Simulation summary

We ran PBEsol on KLaNb2O6 (P4/mmm) and found that its average DOS within approximately ±0.2 eV of the Fermi level is 0.286 states/eV per atom.
When CoNi2Cu (P3m1) is calculated with r2SCAN, the average DOS within approximately ±0.2 eV of the Fermi level is 0.945 states/eV per atom, the average Fermi velocity is 3.124 10⁵ m/s, the spin polarization around the Fermi energy is -69.96 % and the maximum local spin moment is 1.907 μB.
We ran RPBE on ZrNbCl6 (Fm-3m) and found that its average DOS within approximately ±0.2 eV of the Fermi level is 0.714 states/eV per atom.
We ran AM05 on a 2D slab of MnBi2S4 (-1% in-plane biaxial strain) and found that its net magnetization is 0.7 μB per atom.
We ran LDA on ScInAlN3 (P3m1) and found that its bulk modulus B_0 is 227 GPa.
We ran PBEsol on CaZrMn2Co2 (Imm2) (under biaxial strain of +2% in the (001) plane) and found that its average DOS within approximately ±0.2 eV of the Fermi level is 1.003 states/eV per atom, its spin polarization around the Fermi energy is -10.74 %, its maximum local spin moment is 2.190 μB, its strain energy is 4.724 meV atom⁻¹ and its mean biaxial stress (tension positive) is 2.671 GPa.
We ran PBE on W3MoGeSi7 (I4mm) (under biaxial strain of -1.5% in the (110) plane) and found that its a-axis length is 4.568 Å, its length of lattice vector c is 15.58 Å, its density is 9.365 g/cm3, its ⟨d_NN⟩ is 2.574 Å, its minimum distance from Si to its nearest neighbors is 2.553 Å and its maximum distance from Si to its first-shell neighbors is 2.658 Å.
When SnPtSe4 (P-3m1) is calculated with PBEsol, the average DOS within approximately ±0.2 eV of the Fermi level is 0.182 states/eV per atom.
We ran PBE on GaAl2P3 (Cc) (under biaxial strain of +1.2% in the (010) plane) and found that its hole effective mass m_h* harmonically averaged over directions is 0.298 m_0, its strain energy is 3.106 meV atom⁻¹ and its mean biaxial stress (tension positive) is 2.021 GPa.
We ran PBE+D3 on InTe (C2/m) (under biaxial strain of +1.5% in the (001) plane) (remark: doubtful: it relaxed to a cell whose proportions differ from the given one's by over 8%) and found that its mean atomic volume is 33 A^3/atom. When unstrained InTe (Fm-3m) is measured, the volume is 29.22 Å³/atom (diffraction).
When L12 Fe3Ge is calculated with PBEsol, the density is 8.662 g/cm3, the ⟨d_NN⟩ is 2.534 Å, the a-axis length is 3.584 Å and the mean Fe-site bond distance (CN = 12) is 2.534 Å. As measured, Fe3Ge (Pm-3m) has a = 3.66 Å (cubic L1_2 (ε1)).
When Sb4SSe2Te3 (Cm) (-1% biaxial strain in the (001) plane) is calculated with PET-OMAD-S+D3(BJ) (machine-learned potential), the mean atomic volume is 27 A^3/atom.